We ran HSE06 on Pd5Sn (C2/m) (-3% biaxial strain in the (010) plane) and found that its calculated band gap is 0.00 eV.

We ran revM06 on ordered InAs₀.₈Sb₀.₂ (I4̄, no. 82) (applied [001]–[110] shear of +1.2%) (remark: doubtful: the step to a band edge, which was taken from another method's bands, may not hold here) and found that its calculated band gap is 1.53 eV.

When ZrSeTe (C2/m, no. 12) (uniaxially strained by -1.6% along [100]) is calculated with r2SCAN+SOC, the calculated band gap is 0.00 eV.

When ordered BeSe₀.₂₅Te₀.₇₅ (P4̄m2, no. 115) (4 GPa) is calculated with M06, the calculated band gap is 3.39 eV.

When ordered Cs₀.₅Rb₀.₅Na₀.₂₅Li₀.₇₅S (Fmm2, no. 42) is calculated with HSEsol, the calculated band gap is 3.53 eV.

We ran HSEsol on ordered TaNbGe₀.₅Si₀.₅ (P4mm, no. 99) and found that its calculated band gap is 0.00 eV.

When TaCr2S6 (C2/m) is calculated with r2SCAN, the calculated band gap is 0.00 eV.

When ordered Ta₀.₅Nb₀.₅Co₃ (Fm3̄m, no. 225) (+3% biaxial strain parallel to (110), zero out-of-plane strain) is calculated with HSE06, the calculated band gap is 0.00 eV.

When Ba₂LaBiO₆ (C2/m, no. 12) is calculated with HSE06, the calculated band gap is 3.50 eV. As measured, Ba2LaBiO6 (C2/m) has a band gap of 1.6 eV (optical absorption).

When Ir₂In₂B (Immm, no. 71) (4.5 GPa) is calculated with HSE06, the calculated band gap is 0.00 eV.

When ordered PbS₀.₅Se₀.₂₅Te₀.₂₅ (P4mm, no. 99) (uniaxially strained by +3% along [100]) is calculated with HISS+SOC (remark: doubtful: the gap is so narrow that the bands may be crossed or inverted), the calculated band gap is 0.03 eV.

When half-Heusler TiIrSb is calculated with HSE06, the calculated band gap is 1.73 eV. In experiments on it, the optical gap is 2.4 eV (diffuse reflectance).

When CsPt2Se3 (R-3m) is calculated with r2SCAN, the calculated band gap is 1.26 eV.

When BaZrAs₂O₈ (P3̄m1, no. 164) is calculated with HSE06, the calculated band gap is 5.60 eV.

When NbV₄W (F4̄3m, no. 216) is calculated with HSE06, the calculated band gap is 0.00 eV.

When NbTiSi (Fmmm, no. 69) is calculated with PBEsol+SOC, the calculated band gap is 0.00 eV.